At the r2SCAN level, Co2Ni2Be3Si3 [P-3m1] shows a calculated E_gap of 0.00 eV.
According to r2SCAN+rVV10, MnPtRh₂Se₆ (manganese platinum rhodium selenide) [R3̄] has a calculated minimum vertical gap between the valence and conduction bands of 0.31 eV.
According to PBE, LuOTe [I4/mmm] has a volume per atom of 21.6 Å^3/atom.
According to PBE, Hg3Nb2S2Cl12 [R-3m] has a theoretical density of 3.22 g/cm³, an energy relative to competing phases of -11 meV atom⁻¹ and an atomization energy per atom of 3.00 eV per atom.
According to r2SCAN+rVV10, Pb2FeMoO6 [Fm-3m] has a calculated E_gap of 0.00 eV.
At the r2SCAN level, HfCuSi (hafnium copper silicide) [Pnma] shows a net magnetic moment μ of 0.00 Bohr magnetons per atom.
At the r2SCAN level, intermetallic Ca₄Mn [P3̄m1] shows a net magnetic moment μ of 0.00 Bohr magnetons per atom.
At the r2SCAN level, Mn₂TiO₆ (manganese titanium oxide) [P4₂/mnm] shows a largest atomic magnetic moment of 2.41 μ_B, a magnetization of 0.00 T and a magnetic energy difference ΔE = E_other − E_FM (lowest-energy other order) of -34 meV per magnetic atom.
At the r2SCAN level, intermetallic Th₂ReOs₃ [Amm2] shows a net magnetic moment μ of 0.00 Bohr magnetons per atom.
According to G0W0 from HSE06, LiCaN [Pnma] (start: HSE06) has a minimum direct G0W0 band gap (HSE06 starting point) of 2.91 eV and an E_g^dir − E_g (HSE06+G0W0) of 0.00 eV.
According to r2SCAN, AgAlSi2O6 [Fmm2] has a net magnetic moment μ of 0.00 Bohr magnetons per atom.
Measurements on Fe2TiO4 (alloy, Fd-3m) find a formation enthalpy of -1491 kJ/mol (298.15 K, assessed from experimental phase-equilibrium data). At the r2SCAN+U level, Fe2TiO4 [C2/m] shows a formation energy from the elements of -2.16 eV per atom.
At the r2SCAN level, elpasolite K₂NaAlF₆ shows a shear modulus of 33.7 GPa and an E of 84 GPa.
According to an optimally tuned hybrid with spin-orbit coupling, Lu₂HgF₈ (lutetium mercury fluoride) [Cm] has a calculated E_gap of 7.75 eV.
At the r2SCAN level, Sc₂CrFeSi₂ (scandium chromium iron silicide) [P2₁/m] shows a largest atomic magnetic moment of 3.00 μ_B, a magnetization of 0.00 T, a magnitude of the spin polarization at the Fermi level of 0.0 % and a magnetic energy difference ΔE = E_other − E_FM (lowest-energy other order) of -164 meV per magnetic atom.
At the r2SCAN level, CaMgF₄ (calcium magnesium fluoride) [C2/c] shows a calculated minimum vertical gap between the valence and conduction bands of 7.94 eV.
At the r2SCAN level, orthorhombic Ni₃Sb shows a theoretical density of 9.87 g/cm³, an energy relative to competing phases of 27 meV atom⁻¹, an atomization energy per atom of 4.23 eV per atom and a density of states at the Fermi energy of 0.70 per eV per atom.
According to r2SCAN, Ta2V3P [P63/mmc] has a theoretical density of 10.54 g/cm³, an atomization energy per atom of 6.05 eV per atom and a density of states at the Fermi energy of 0.74 per eV per atom.
When Ca3WO6 (P21/c) is measured, the formation enthalpy is -2930 kJ/mol (298 K, thermochemical tables). At the r2SCAN+U level, Ca₃WO₆ (calcium tungsten oxide) [P3̄1c] shows a formation energy from the elements of -3.03 eV per atom.
According to r2SCAN+rVV10, intermetallic CsZnBi [P6₃/mmc] has a theoretical density of 5.91 g/cm³, an atomization energy per atom of 2.05 eV per atom and a density of states at the Fermi energy of 0.017 per eV per atom.
When BaMn2O3 (Immm) is measured, the ordered moment is 4.7 μB (for Mn, roughly, at 3 K, by neutron diffraction, on a powder). According to PBE, BaMn₂O₃ (barium manganese oxide) [Immm] has a largest atomic magnetic moment of 3.73 μ_B, a magnetization of 0.00 T and a magnetic energy difference ΔE = E_other − E_FM (lowest-energy other order) of -202 meV per magnetic atom.
According to HSE06, CsZn₂(BO₃)Cl₂ [R32] has a calculated minimum vertical gap between the valence and conduction bands of 6.04 eV.
At the r2SCAN level, Lu₃InB (lutetium indium boride) [Pm3̄m] shows a theoretical density of 9.25 g/cm³, an energy relative to competing phases of 73 meV atom⁻¹, an atomization energy per atom of 4.72 eV per atom and a density of states at the Fermi energy of 0.80 per eV per atom.
According to r2SCAN+rVV10, ordered Cs₃OI₀.₅Br₀.₅ [P6̄m2] has a net magnetic moment μ of 0.00 Bohr magnetons per atom.
According to r2SCAN, EuTa₂O₆ (europium tantalum oxide) [P3̄1m] has a largest atomic magnetic moment of 6.68 μ_B, a magnetization of 0.64 T and a magnetic energy difference ΔE = E_other − E_FM (lowest-energy other order) of 2 meV per magnetic atom.
At the PBE level, KCuTiSe₃ (potassium copper titanium selenide) [Cmcm] shows a formation energy from the elements of -0.97 eV per atom.
At the r2SCAN level, Cs₂KZrF₆ (cesium potassium zirconium fluoride) [I4/mmm] (remark: the magnetic order is undecided) shows a largest atomic magnetic moment of 0.40 μ_B, a magnetization of 0.00 T and a magnetic energy difference ΔE = E_other − E_FM (lowest-energy other order) of 0.0 meV per magnetic atom.
At the r2SCAN level, FeMoO₅ (iron molybdenum oxide) [Cm] shows a largest atomic magnetic moment of 2.63 μ_B, a magnetization of 0.00 T and a magnetic energy difference ΔE = E_other − E_FM (lowest-energy other order) of -11 meV per magnetic atom.
At the r2SCAN level, Rb₃NaPbO₄ (rubidium sodium lead oxide) [P1̄] shows a calculated minimum vertical gap between the valence and conduction bands of 2.10 eV.
As measured, KFeO2 (Pbca) has an ordered moment of 3.91 μB (for Fe, neutron powder diffraction). According to PBE, KFeO₂ (potassium iron oxide) [Pna2₁] has a largest atomic magnetic moment of 3.19 μ_B, a magnetization of 0.00 T and a magnetic energy difference ΔE = E_other − E_FM (lowest-energy other order) of -654.9 meV per magnetic atom.
At the the free ion's multiplets level, YbSbO4 [I41md] shows an effective paramagnetic moment μ_eff of the isolated f-electron ion at 300 K of 4.5 μ_B.
At the r2SCAN+U level, NaCo₂O₄ (sodium cobalt oxide) [P2₁/m] shows a theoretical density of 4.52 g/cm³ and an energy relative to competing phases of -4 meV atom⁻¹.